Simulation summary

* Ru₂CoNi₂Al₃ (R3m): r²SCAN+rVV10 D(E) averaged from about 0.2 eV below to about 0.2 eV above EF 0.562 states/eV per atom, spin polarization around the Fermi energy -55.79 %, largest single-site spin moment (m_max) 2.171 μ_B
* Sc₃Al₂N₅ (R-3m), S dopant on a N site (S(N)) (site 3 of 3), 1 in 20: SevenNet-l3i5+D3(BJ) (machine-learned potential) energy of substitution 1.46 eV
* HgTeSe₂ (C2/m): rVV10 shear modulus (VRH average) 15.58 GPa, E_VRH 40.27 GPa, Poisson's ratio νH in the Hill approximation 0.292
* Sr₂OTe (P4/nmm), Bi dopant on a Te site (Bi(Te)), 1 in 8: r²SCAN+rVV10 (remark: doubtful: differences from other cells or methods may come from unequal k-meshes, smearings or other settings) largest single-site spin moment (m_max) 0.514 μ_B
* Hf2NbVN4 (Cm), (010) surface, 6.2 Å film: PBEsol surface formation energy 2.75 J m-2
* Mg₃Zn₃S₄Se₂ (P3m1), P dopant on a S site (P(S)) (site 3 of 4), 6.25% P: HSE06 (remark: doubtful: the run may have ended in a false, metastable or unconverged electronic or spin state) computed largest energy gap near the Fermi level 2.961 eV, total magnetic moment per cell 0.000 μ_B, largest single-site spin moment (m_max) 0.000 μ_B
* Mg₈LaAg₄ (I4/mmm): r²SCAN+rVV10 formation energy per atom -0.17 eV per atom
* TiTaWMo (F-43m), neutral Mo vacancy (V(Mo)), 32-atom cell, from the pure elements: PBEsol formation enthalpy 2.84 eV
* kesterite Cu₂ZnGeS₄ (I-4), Ga dopant on a Ge site (Ga(Ge)), 1 in 4: PBEsol computed largest energy gap near the Fermi level 0.675 eV, computed E_gap (HOMO-LUMO) 0.000 eV [experimental value: undoped Cu2ZnGeS4 (I-4): band gap = 2.11 eV (10 K, optical transmission)]
* La₃PtTe₂, (100)-oriented film, about 9 Å thick (on the ordered crystal's own axes): PBEsol unit-cell edge length a 4.464 Å, lattice parameter b 18.60 Å, ⟨dNN⟩ 2.966 Å, thickness t measured between outermost atomic centres 7.401 Å
* HfZr₂Ru₃Ge₂Si (Amm2): HSE06 (remark: doubtful: the cell and its end members may not have kept one structure) E_mix (ref. Hf₃Ru₃Ge₂Si and Zr₃Ru₃Ge₂Si, both P-62m) -0.185 meV/atom
* YRu4Sn6 (I-42m), Si substituting for Sn (site 1 of 2), 1 in 18: PBEsol D(E) averaged from about 0.4 eV below to about 0.4 eV above EF 0.555 states/eV per atom
* AgAu5Zn3Ga6 (P31m), middle pair: PBEsol (remark: doubtful: the cell, or its vacuum, may be too small for this result) pairwise interaction energy ΔE_int (positive = repulsive) -0.012 eV
* tetragonal SiS₂ (I-42d), Au dopant on a Si site (Au(Si)), 1 in 8: PBEsol+D3(BJ) total magnetic moment per cell 1 μ_B, largest single-site spin moment (m_max) 0.110 μ_B
* VIr₂Zn (P4/mmm), (110) facet, 3.9 Å film: HSE06 computed electronic band gap 0.00 eV
* In₂Al₆As₇Sb (P3m1): LC-ωPBE (remark: doubtful) computed largest energy gap near the Fermi level 4.416 eV, computed E_gap (HOMO-LUMO) 4.416 eV
* Hf₆AlN (R-3): r²SCAN-L D(E) averaged from about 0.2 eV below to about 0.2 eV above EF 0.781 states/eV per atom
* AuTe₂Cl (Cm), (010) facet, 6.0 Å film: vdW-DF2 (remark: doubtful: it includes the strain energy of another functional's geometry) surface formation energy 0.37 J m-2
* Ti4Ir2Co (R-3m), (10-11) surface, 10.9 Å film: HSE06 (remark: doubtful: it includes the strain energy of another functional's geometry) surface formation energy 2.37 J m-2
* RuFeIr4 (Pmmm), (110) surface, 8.7 Å film: PBEsol net spin moment 0.37 Bohr magnetons per atom
* CaMnSb2 (P4/nmm): PBEsol+SOC (remark: not the ground state) net spin moment 0.77 Bohr magnetons per atom
* CuBiSe₂ (Pnma), Te dopant on a Se site (Te(Se)) (4-fold site), 1 in 16: optB86b-vdW (remark: doubtful: it includes the strain energy of another functional's geometry) energy of substitution 0.38 eV
* LaCu₄In (F-43m), neutral antisite La on the Cu sublattice (La(Cu)), 24-atom cell, from the pure elements: optB86b-vdW (remark: doubtful: it includes the strain energy of another functional's geometry) formation enthalpy 2.33 eV
* Ba3SrNb2O9 (P-3m1), Sc substituting for Ba (12-fold site), 1 in 9: r²SCAN+D3(BJ)-ATM (remark: doubtful: the cell's symmetry or starting geometry may have kept it from a lower structure) energy of substitution 2.53 eV
* Ta2ReS5Se (Cm), sheet, 2 layers: r²SCAN+D3(BJ) (remark: doubtful) work function 6.09 eV
* LaYP₂ (R-3m), (10-10) facet, 10.6 Å film: r²SCAN+SOC ionization energy 3.40 eV
* MnPdO₄ (C2/m), neutral antisite Pd on the Mn sublattice (Pd(Mn)), 36-atom cell: AK13 (remark: not the ground state) total magnetic moment per cell 15 μ_B, largest single-site spin moment (m_max) 3.048 μ_B
* Mn₂Pd₄SnSb (R-3m), Bi dopant on a Sb site (Bi(Sb)), 1 in 4: PBEsol D(E) averaged from about 0.4 eV below to about 0.4 eV above EF 0.477 states/eV per atom, spin polarization around the Fermi energy -15.49 %, total magnetic moment per cell 33.83 μ_B, largest single-site spin moment (m_max) 4.020 μ_B
* β-UCdO₄, neutral O vacancy (V(O)) (3-fold site), 24-atom cell: HSE06 (remark: doubtful) computed largest energy gap near the Fermi level 1.418 eV
* Zn2InAl2 (I4/mmm), (100) surface, 9.9 Å film: r2SCAN surface formation energy 0.94 J m-2
* InGa₆P₂N₂Sb₃ (Cm): r2SCAN (remark: doubtful: the cell and its end members may not have kept one structure) E_mix (ref. InGa₆P₄Sb₃ and InGa₆N₄Sb₃, both Cm) 50.17 meV/atom
* K₂Au₄AsPSe₈ (P222): r2SCAN (remark: doubtful) me* 0.87 mₑ